{"formula": "TaP", "sg": "#194", "xc": "DFT (PBEsol)", "cell parameter a [angstrom]": 3.259, "c-axis length [angstrom]": 6.697, "D_calc [g/cc]": 11.42, "average nearest-neighbor distance ⟨dNN⟩ [angstrom]": 2.519, "average distance between P and its 6 nearest neighbours [angstrom]": 2.519, "expt.": "TaP (tetragonal, I41md): density = 11.15 g/cm³ (theoretical density)"}
{"formula": "(112̄0)-oriented InAlAsSb surface", "sg": "#160", "case": "8.7 Å film", "xc": "DFT (PBEsol)", "ionisation energy [eV]": 5.0}
{"formula": "HfZrO4", "sg": "P-421m", "case": "neutral Zr vacancy, 24-atom cell", "xc": "DFT (PBEsol)", "remark": "doubtful", "net spin magnetic moment per cell [Bohr magnetons]": 2}
{"formula": "RbAuS", "sg": "#63", "xc": "PBEsol+D3(BJ)", "calculated band-gap energy [eV]": 1.8}
{"formula": "Cd₂HgZnS₄", "sg": "#38", "xc": "SevenNet-l3i5 (machine-learned potential)", "bulk modulus K [GPa]": 55}
{"formula": "TiCl₃", "case": "substitutional Pb impurity at the Ti site (Pb_{Ti}) in a sheet, 25% Pb", "xc": "DFT (PBE)", "thickness excluding van der Waals radii [angstrom]": 2.993, "average distance from the impurity site to the 6 nearest atoms [angstrom]": 2.882, "relative change in area per atom [%]": 15.89}
{"formula": "PtTe₂", "sg": "#12", "xc": "PBE+D3(BJ)", "volume [Å3/atom]": 24, "expt.": "PtTe2 (P-3m1): volume = 24.43 Å³/atom (diffraction)"}
{"formula": "(010)-oriented BiVN₂F₂ surface", "sg": "#65", "case": "7.5 Å film", "xc": "DFT (PBE)", "average nearest-neighbor distance ⟨dNN⟩ [angstrom]": 2.006, "slab thickness between the outermost nuclei [angstrom]": 7.176, "shortest nearest-neighbor distance [angstrom]": 1.837}